Simulation summary

Compound & Symmetry & Theory & Isotropic shear modulus [GPa] & Young's modulus of a randomly oriented polycrystal [GPa] & Poisson coefficient ν in the isotropic approximation & Elastic tensor component C$_{11}$ [GPa] & Elastic tensor component C$_{12}$ [GPa] & Elastic tensor component C$_{13}$ [GPa] & lab value \\
\hline
karrooite (magnesium dititanate) & Cmcm & SCAN & 80.3 & 210 & 0.306 & 334 & 161 & 116 & Young's modulus = 250 GPa (298 K) \\
brownmillerite-type Sr$_{2}$Co$_{2}$O$_{5}$ & Ima2 & HSE06 & 51.7 & 133 & 0.287 & 152 & 82.1 & 67.2 & - \\
GdFe3(BO3)4 & R32 & PBE0 & 61.2 & 165 & 0.349 & 342 & 190 & 110 & - \\
CaZn$_{2}$ & Imma & r²SCAN+rVV10 & 28.1 & 71.5 & 0.273 & 122 & 14.9 & 37.9 & - \\
diopside (calcium magnesium metasilicate) & - & GGA-PBEsol & 66.8 & 166 & 0.242 & 200 & 71.8 & 56.9 & shear modulus = 67 GPa (clinopyroxene, 298 K), Young's modulus = 160.3 GPa (diopside, isotropic mean value for mineral), Poisson's ratio = 0.26 (diopside, polycrystal, quasi-isotropic average) \\
antifluorite beryllium carbide & - & GGA-PBEsol & 237 & 514 & 0.0843 & 581 & 18.8 & 18.8 & Young's modulus = 310 GPa (fiber or wire), Poisson's ratio = 0.1 (ceramic, 298 K, hot pressed, 92% dense, 90-96% pure) \\
B1 potassium iodide & - & BLYP & 5.30 & 13.3 & 0.258 & 19.6 & 3.9 & 3.9 & shear modulus = 6.21 GPa, Young's modulus = 15.34 GPa (NaCl structure, polycrystal, 298 K, Voigt-Reuss-Hill average of single-crystal constants, from single-crystal elastic constants), Poisson's ratio = 0.3, C11 = 27.1 GPa (cubic, single crystal, 300 K), C12 = 4.5 GPa (295 K) \\
chalcopyrite cadmium germanium arsenide & I-42d & r²SCAN+rVV10 & 30.9 & 79.8 & 0.292 & 94.8 & 49.2 & 51.6 & shear modulus = 28 GPa, Young's modulus = 74 GPa, Poisson's ratio = 0.315, C11 = 94.5 GPa (chalcopyrite, single crystal, 290 K, ultrasonic wave velocity), C12 = 60.5 GPa (single crystal), C13 = 59.7 GPa (chalcopyrite, single crystal, 290 K, ultrasonic wave velocity) \\
γ-Ni$_{31}$Si$_{12}$ & - & HSE06+D3 & 80.4 & 217 & 0.352 & 365 & 199 & 182 & Ni31Si12 (P321): Young's modulus = 177 GPa (average in polycrystalline thin film) \\
calcite-type cadmium carbonate & - & r²SCAN+rVV10 & 36.5 & 98.8 & 0.352 & 202 & 107 & 86.8 & - \\
zinc aluminate spinel & Fd-3m & HSE06 & 111 & 283 & 0.277 & 305 & 165 & 165 & shear modulus = 95.1 GPa (gahnite, Voigt-Reuss-Hill average, Brillouin scattering), Young's modulus = 230 GPa (ceramic), C11 = 295 GPa (spinel, single crystal, 298 K, Brillouin scattering), C12 = 163 GPa (spinel, single crystal, 298 K, Brillouin scattering) \\
MAX-phase V$_{2}$GeC & - & SCAN & 113 & 285 & 0.265 & 314 & 134 & 154 & - \\
rocksalt barium oxide & - & HSE06+D3 & 40.3 & 104 & 0.291 & 148 & 50.6 & 50.6 & shear modulus = 36 GPa (cubic, single crystal, 298 K, Hill average from single-crystal moduli), Poisson's ratio = 0.256 (rock salt, single crystal, 298 K, Hill average from single-crystal constants, ultrasonic pulse), C11 = 122 GPa (cubic, single crystal, 298 K), C12 = 50 GPa \\
B2 thallium bromide & - & BLYP & 3.96 & 11.0 & 0.383 & 31.0 & 7.9 & 7.9 & shear modulus = 8.7 GPa, Young's modulus = 23 GPa, Poisson's ratio = 0.33, C11 = 37.6 GPa (cubic, single crystal, 298 K), C12 = 14.98 GPa (single crystal, 300 K) \\
titanium tin carbide MAX phase & - & GGA-PBE & 92.2 & 226 & 0.223 & 261 & 82.0 & 69.8 & shear modulus = 83.9 GPa, Young's modulus = 207.4 GPa, Poisson's ratio = 0.24 \\
Ca3Cr2Si3O12 & Ia-3d & optB86b-vdW & 88.7 & 223 & 0.258 & 293 & 84.7 & 84.7 & shear modulus = 92 GPa (uvarovite, garnet, single crystal, 298 K), C11 = 304 GPa (uvarovite, garnet, single crystal, 298 K), C12 = 91 GPa (uvarovite, garnet, single crystal, 298 K) \\